Simulation summary

ScB$_3$N$_4$ (space group No. 44) by r²SCAN+D3(BJ) => volume 10.6 Å^3/atom
PbSnSeTe (space group R3m), at 3 GPa by DFT-PBEsol => ΔV/V$_0$ -5.248 %
Zr$_2$MoRu$_3$Si$_3$ (space group No. 38) by r²SCAN+rVV10 (remark: doubtful: it includes the strain energy of another functional's geometry) => E$_f$ -0.80 eV/atom
Pd5SiSn (space group R3m), at 12 GPa by DFT-PBE => volume 15.0 Å^3/atom
hafnium zirconate (HfZrO$_4$) (space group No. 11) by PET-OMat-S (machine-learned potential) => volume 11.4 Å^3/atom
silver aluminum disulfide (AgAlS$_2$) (space group No. 156), uniaxial strain ∥ [1$\bar{1}$00]: +2%, transverse dimensions constant by DFT-PBEsol (remark: doubtful) => conduction-band effective mass 0.37 m₀
strontium tin oxide (SrSnO$_3$) (space group No. 221), P = 10 GPa by DFT-PBE => volume 13.3 Å^3/atom; vs measured: SrSnO3 (Pnma) at ambient pressure: volume = 13.13 Å³/atom (diffraction)
Al4PAs2Sb (space group R3m), -0.5% uniaxial strain along [0001] by DFT-PBEsol => average lateral strain 0.111 %